## ZnSnSe2 (P-6m2)
HSE06@PBE results
calculated band gap: 0.9 eV

## Ga5Sb2As3 (I-4m2)
MS2 results
calculated band gap: 0.4 eV
lab value: GaAs0.6Sb0.4 (alloy, F-43m): band gap = 0.95 eV (298 K, E0 transition; flash-evaporated films and bulk samples, optical measurement)

## SnGe3Se4 (Pm), +1.5% uniaxial strain along [010], other dimensions held
DFT-PBE results
calculated band gap: 0.7 eV

## yttrium indium gallium nitride (YInGaN3) (C2/m), in the YInAlN3 lattice
DFT-r2SCAN results
calculated band gap: 1.2 eV

## tantalum niobium oxide (TaNbO5) (Pmc21), +3% isotropic strain within the (010) plane
HSE06@PBE results
calculated band gap: 4.5 eV

## silver copper chloride (Ag3Cu2Cl5) (C2/m), -2% isotropic strain within the (010) plane
DFT (LDA) results
calculated band gap: 0.6 eV

## WSSe (P3m1), +0.8% biaxial strain in the (0001) plane
WC results
calculated band gap: 0.6 eV
lab value: WSSe (P3m1): optical gap = 1.89 eV (film, 1 layer, 4 K, reflectance contrast and photoluminescence)

## Sn3Ge4S7 (C2/m)
HSEsol results
calculated band gap: 0.0 eV

## FeGeSi (Ima2), spins alternating (001) planes
DFT-PBE results
calculated band gap: 0.0 eV

## In2GaAlO6 (R3), +3% uniaxial strain along [11-20]
HSE06@PBE results
calculated band gap: 3.6 eV

## potassium hexabromotellurate (K2TeBr6) (Fm-3m), pressurized to 2 GPa
WC results
calculated band gap: 1.4 eV
lab value: K2TeBr6 (P21/c) at ambient pressure: optical gap = 2.17 eV (optical)

## cadmium tin selenide (CdSnSe2) (R-3m)
DFT-PBE results
calculated band gap: 0.0 eV

## MnNiO2 (Fd-3m)
DFT-PBE results
remark: not the ground state
calculated band gap: 0.0 eV

## Ge2SbAlSe5 (P3m1), +1.6% isotropic strain within the (0001) plane
rSCAN results
calculated band gap: 0.5 eV

## Y3SiF5 (P-62m)
HSE06@PBE results
calculated band gap: 0.7 eV

## orthorhombic barium chloride
DFT-PBEsol results
calculated band gap: 4.9 eV

## Pt3Se4S2 (R3), -1% biaxial strain in the (0001) plane
rev-vdW-DF2 results
calculated band gap: 0.0 eV

## α-lithium nitride, +3% isotropic strain within the (10-10) plane
PBE0 results
calculated band gap: 2.5 eV
lab value: unstrained Li3N (P6/mmm): band gap = 2.2 eV (300 K)

## cesium lead iodide dibromide (CsPbIBr2) (P4/mmm)
GW (G0W0 from PBE) results
calculated band gap: 2.0 eV

## SnGeO2 (P4/nmm), +1.5% isotropic strain within the (001) plane
HSE06@PBE results
calculated band gap: 1.7 eV

## Sn2GeSi (R3m), at 1.5 GPa
PBEsol0 results
calculated band gap: 1.2 eV

## cuprite cuprous oxide, shear strain of +4.5% between the [001] and [110] directions
PW91 results
calculated band gap: 0.4 eV
lab value: unstrained Cu2O (cuprite, Pn-3m): band gap = 2.17 eV

## cadmium tin magnesium oxide (CdSnMgO3) (Pmm2), pressurized to 12 GPa
DFT-r2SCAN results
calculated band gap: 0.4 eV

## gadolinium metaborate (GdB3O6) (C2/c)
PBE0 results
calculated band gap: 8.1 eV

## Zn3S2Se (P3m1), -2.4% isotropic strain within the (11-20) plane
DFT-PBE results
calculated band gap: 1.5 eV

## Ge4SSe3 (Pm), at 4 GPa
DFT-HSE06 results
calculated band gap: 0.8 eV
lab value: GeS0.25Se0.75 (alloy, Pnma): band gap = 1.27 eV (nanostructure, diffuse reflectance)

## molybdenum diselenide (MoSe2), sheet
DFT-PBEsol results
calculated band gap: 1.6 eV

## indium aluminum oxide (InAlO3) (R32)
DFT-PBEsol results
calculated band gap: 2.3 eV

## Al2AsSb (P3m1)
DFT-PBE results
calculated band gap: 0.2 eV

## ZrTiS2Se2 (P3m1), -4.5% biaxial strain in the (0001) plane
DFT-HSE06 results
calculated band gap: 0.0 eV

## cobalt zirconium silicide (Co2ZrSi2) (I4/mmm), +3% isotropic strain within the (001) plane
DFT-PBEsol results
calculated band gap: 0.0 eV

## barium lead titanium oxide (BaPbTi2O6) (Pmm2)
DFT-r2SCAN results
calculated band gap: 2.4 eV